DFT results

At the r²SCAN level, the (100) surface of Rb4IrO4 [I4/m] (4.1 Å film) (remark: not the ground state) shows a magnetization M of 0.33 Bohr magnetons per atom.
According to rMS-RPBEl, rutile manganese dioxide has an average DOS within approximately ±0.4 eV of the Fermi level of 0.060 states/eV per atom and a largest local spin magnetic moment μ_spin of 2.634 μ_B. In experiments on it, the ordered moment is 2.34 μB (for Mn).